Simulation summary

Compound  Space group  Case  expt.  Functional  Calculated bandgap [eV]
lonsdaleite Si  -  ε = +1% along [1-100], all other strain components zero  unstrained Si (4-layer polytype, P63/mmc): band gap 1.2 eV (optical transmission)  GW (G0W0 from PBE)  0.9
trigonal ordered NbS0.75Se1.25  P3m1  ε_biax = +1.5% in the (0001) plane  -  GFN1-xTB (tight binding)  0.0
HfCoNi2Si4  Pm  +1% uniaxial strain along [100]  -  WC  0.0
Sn3SSe5  P3m1  -  Sn3SSe5 (alloy, P-3m1): optical gap 1.41 eV (300 K, piezoreflectance)  PBE+D3(BJ)  0.5